First-principles data

Formula & Symmetry & Case & Functional & Remark & Result & experiment \\
\hline
thortveitite-type Cd2As2O7 & C2/m & +1.5% biaxial strain in the (001) plane & DFT (PBE) & - & lattice constant a 7.224 Å; unit-cell parameter b 9.385 Å; lattice parameter c 4.878 Å; ρ 5.010 g/cm3; average nearest-neighbor distance ⟨d$_{NN}$⟩ 1.818 Å; shortest O–neighbor distance in the first coordination shell 1.707 Å & Cd2As2O7 (C2/m): a = 6.945, b = 9.037, c = 4.853 Å (X-ray diffraction, on the paper's own axes) \\
Mg$_{7}$PbSe$_{6}$Te$_{2}$ & Amm2, #38 & -2.4% [001] uniaxial strain & DFT (PBEsol) & - & volume per atom 29.1 Å^3/atom & - \\
MoWS$_{4}$ & P$\bar{6}$m2, #187 & - & revTPSS & - & theoretical bandgap energy 0.93 eV & MoWS4 (alloy, P63/mmc): band gap = 1.4 eV (photoluminescence at ambient conditions) \\
MnCo2Pd & P4mm & +2% uniaxial strain along [110] & DFT (PBE) & - & magnetic moment per atom 1.85 Bohr magnetons per atom & - \\
Al$_{5}$P$_{4}$As & I$\bar{4}$, #82 & - & GFN1-xTB (tight binding) & - & volume per atom 21.4 Å^3/atom & - \\
CoPd & C2/m, #12 & -1% (100) biaxial strain & DFT (PBE) & - & lattice constant a 9.021 Å; unit-cell parameter b 2.655 Å; lattice parameter c 4.526 Å; ρ 10.42 g/cm3; average nearest-neighbor distance ⟨d$_{NN}$⟩ 2.526 Å; shortest Co–neighbor distance in the first coordination shell 2.454 Å & - \\
CrWN$_{2}$ & Imm2, #44 & - & PET-OMat-S (machine-learned potential) & - & volume per atom 9.4 Å^3/atom & - \\
IrCu$_{2}$ & P$\bar{3}$m1, #164 & -3% (0001) biaxial strain & CHGNet 0.3.0 (machine-learned potential) & - & volume per atom 12.7 Å^3/atom & - \\
Sc$_{4}$InAlN$_{6}$ & C2/m, #12 & -1% [001] uniaxial strain & PET-OMat-S (machine-learned potential) & - & volume per atom 11.2 Å^3/atom & - \\
Ba2SrO3 & P-3m1 & at 3 GPa & DFT (PBE) & - & volume per atom 19.8 Å^3/atom & - \\
MgCdSn$_{2}$O$_{6}$ & R3, #146 & - & DFT (PBEsol) & - & theoretical minimum direct band gap 1.547 eV & - \\
Li2TaNbO6 & R-3 & +1.5% biaxial strain in the (0001) plane & DFT (PBEsol) & - & volume per atom 10.8 Å^3/atom & - \\
Tl$_{2}$Y$_{2}$S$_{3}$O & Pm, #6 & -2% (001) biaxial strain & DFT (PBEsol) & - & volume per atom 23.0 Å^3/atom & - \\
SnWS$_{4}$ & Imma, #74 & +1% (001) biaxial strain & DFT (PBE) & - & volume per atom 24.1 Å^3/atom & - \\
CdZn$_{2}$Se$_{3}$ & P3m1, #156 & 17% unlike-species pairs, P3m1 ordering & DFT (r2SCAN) & - & volume per atom 24.7 Å^3/atom & - \\
B1 zinc(II) oxide & - & - & r²SCAN+rVV10 & - & energy difference ΔE with respect to the P42/mnm phase 39.78 meV/atom & - \\
MgZnSnO$_{4}$ & Imma, #74 & +2% (001) biaxial strain & SevenNet-0 (machine-learned potential) & - & volume per atom 12.3 Å^3/atom & - \\
Nb4SiCN2 & C2/m & +1.5% biaxial strain in the (001) plane & DFT (PBE) & - & first-shell C bond distance (max.) 2.259 Å; out-of-plane strain ε$_{⊥}$ for the (001) orientation -0.876 % & - \\
BaPbZr$_{2}$O$_{6}$ & P4/mmm, #123 & - & SevenNet-l3i5 (machine-learned potential) & without LO-TO splitting & highest Γ-point phonon frequency 705 cm-1 & - \\
MgGeCS & Pmm2, #25 & - & rev-vdW-DF2 & doubtful & hole effective mass (harmonic mean over directions) 0.793 m_0 & - \\
HfZr$_{2}$WF$_{12}$ & R$\bar{3}$m, #166 & -0.75% [1$\bar{1}$00] uniaxial strain & PET-OMat-S (machine-learned potential) & - & volume per atom 18.8 Å^3/atom & - \\
HfZrO4 & P-4m2 & +2.4% biaxial strain in the (001) plane & MACE-MPA-0+D3(BJ) (machine-learned potential) & - & E$_{strained}$ − E$_{unstrained}$ 21.97 meV/atom; half-trace of the in-plane stress tensor (compression negative) 12.52 GPa & - \\
HfW2N3 & P2/m & - & DFT (PBE) & doubtful: it relaxed to a cell whose proportions differ from the given one's by over 8% & volume per atom 10.7 Å^3/atom & - \\
GaAl$_{2}$As$_{3}$ & P3m1, #156 & - & HSE06@PBE & - & theoretical minimum direct band gap 1.891 eV & - \\